DFT results

[r2SCANh] In11AuRb8 (#167): theoretical min. direct gap = 1.17 eV, mass density = 4.40 g cm⁻³, energy relative to competing phases = -2 meV/atom
[r2SCANh] WNbKO6 (#216): theoretical min. direct gap = 2.18 eV, theoretical Eg (with SOC) = 2.06 eV, mass density = 5.81 g cm⁻³, energy relative to competing phases = 65 meV/atom
[HSE06] NbNa2Se3 (#12): theoretical min. direct gap = 1.30 eV
[HSE06+D3] wurtzite CdS (P63mc): theoretical min. direct gap = 2.28 eV, mass density = 4.89 g cm⁻³, energy relative to competing phases = -379 meV/atom; vs observed: band gap = 2.42 eV (bulk), density = 4.82 g/cm³ (hexagonal, 298 K)
[HSE06] AlRbO2 (#61): theoretical min. direct gap = 5.73 eV
[HSE06] Mg2SrSi2O7 (#63): theoretical min. direct gap = 6.22 eV
[HSE06] W6ZnO12 (#148): theoretical min. direct gap = 2.09 eV
[HSE06] BONH2 (#14): theoretical min. direct gap = 5.63 eV
[HSE06] Zn4B6O13 (#217): theoretical min. direct gap = 5.66 eV; vs observed: band gap = 5.71 eV (UV cutoff edge in transmission)
[r2SCAN] Cd4MgCeBa3LiAs7 (#160): theoretical min. direct gap = 0.52 eV
[HSE06] OF7P (#12): theoretical min. direct gap = 6.11 eV
[HSE06] marcasite-type FeP2: theoretical min. direct gap = 2.05 eV